compound, space group, case, method, remark, result, measured
ordered ZnS0.5Se0.5, Pm, "P_Se defect (site 2 of 4), on 1 of 8 sublattice sites", r2SCAN meta-GGA, -, lattice constant a 6.776 Å; lattice constant b 3.852 Å; lattice constant c 12.84 Å; mean distance from the doped site to its 4 nearest neighbours 2.321 Å; change in volume per atom -0.856 %, -
Hf6Rh8NiPt, I4/mmm, -, r2SCAN-L, doubtful: it includes the strain energy of another functional's geometry, energy of mixing from Hf3Rh4Ni and Hf3Rh4Pt in the P4/mmm structure -12.74 meV/atom, -
SrRh2Sn2, I4/mmm, "(101) surface, 8.2 Å film", HSE06 hybrid DFT, -, density of states within about 0.2 eV of the Fermi level 0.339 states/eV per atom, -
P2S3, Pmn21, -, r2SCAN+D3(BJ), -, hole mass (harmonic mean over directions) 1.723 m_e, -
hexagonal LaBr3, P63/m, "(0001) surface, 6.7 Å film", HSE06 hybrid DFT, -, calculated band gap 4.4 eV, "bulk LaBr3 (P63/m): optical gap 5.4 eV (10 K, synchrotron luminescence excitation spectra)"
AlSiP3, Pnma, "(001) surface, 12.1 Å film", r2SCAN meta-GGA, -, electron affinity 4.7 eV, -
Ti5Si3O, P63/mcm, "V_O (q = 0) defect, 36-atom simulation cell, with respect to the elemental phases", OFR2, doubtful: it includes the strain energy of another functional's geometry, formation energy 4.8 eV, -
Hf2RhZn(110) surface, P4/mmm, 7.0 Å thick film, r2SCAN+rVV10+SOC, -, density of states within about 0.2 eV of the Fermi level 0.665 states/eV per atom, -